Within r2SCAN+D3(BJ), P (Amm2) (+2% biaxial strain in the (001) plane) is found to have a volume of 22 A^3/atom. Measurements on unstrained P (Cmce) find a volume of 19.03 Å³/atom (293 K, diffraction).
Au₂InSb (R3̄m, no. 166) was studied in GGA-PBEsol, where its bulk modulus B equals 86 GPa.
Within r²SCAN, ZnZrF₆ (zinc hexafluorozirconate) (R3̄, no. 148) (-1.6% uniaxial strain parallel to [0001]) is found to have a mean high-frequency relative permittivity of 2.118, a zero-frequency electronic refractive index (directional average) of 1.455 and a ne − no of -0.003.
Within MACE-MPA-0 (machine-learned potential), VHfCa₂Sb₄ (P2/m, no. 10) is found to have a bulk modulus B of 48 GPa.